compound & space group & system & measured & method & remark & result \\
\hline
spinel mercury chromium sulfide & - & on the r2SCAN structure & optical gap 1.4 eV (spinel, 298 K) & HSE06 & - & theoretical Eg 1.01 eV \\
GdFeO3 & Pnma & - & bulk modulus 182.9 GPa (orthorhombic perovskite, single crystal, high-pressure single-crystal X-ray diffraction) & vdW-DF3-opt2, under hydrostatic pressure & - & bulk modulus K 176 GPa \\
ZnCr2O4 & Fd-3m & - & bulk modulus 183.1 GPa (spinel) & HSEsol & - & bulk modulus K 215 GPa \\
roquesite (copper indium sulfide) & - & - & Debye temperature 264 K (bulk) & vdW-DF3-opt2 & - & speed of sound for longitudinal waves 4.66 km/s; transverse sound speed cT 2.28 km/s; TD 271 K \\
barite-type barium chromate & - & - & a = 9.103, b = 5.526, c = 7.337 Å (diffraction, on the paper's own axes) & HSEsol & - & lattice parameter a 8.985 Å; b-axis length 5.478 Å; unit-cell parameter c 7.254 Å \\
gallium tribromide & P2_1/c, No. 14 & - & GaBr3 (phase not stated): formation enthalpy -92.4 kcal/mol (298 K) & PBE+D3 & - & E_f -0.79 eV atom⁻¹ \\
bismuth silicon oxide & I23, No. 197 & on the r2SCAN structure & band gap 3.25 eV (298 K) & G0W0@HSE06 & - & theoretical Eg 4.15 eV \\
zirconium triselenide & P2_1/m, No. 11 & - & - & PBE & of the electrons alone, at long wavelengths & index of refraction (n) 3.06; birefringence 1.27 \\
orthorhombic GeS & Pnma & - & formation enthalpy -69 kJ/mol (298 K) & SCAN & - & E_f -0.26 eV atom⁻¹ \\
Cs2Ge3Se8Zn & P2_12_12_1, No. 19 & - & - & r2SCAN+rVV10 & - & E_f -0.76 eV atom⁻¹ \\
Heusler Ni2TiGa & Fm-3m & - & - & PBE & - & local spin moment on Ni 0.00 μ_B; local spin moment on Ti 0.00 μ_B \\
rhombohedral cesium germanium chloride & - & - & - & LDA & - & lattice parameter a 7.276 Å; unit-cell parameter c 8.924 Å \\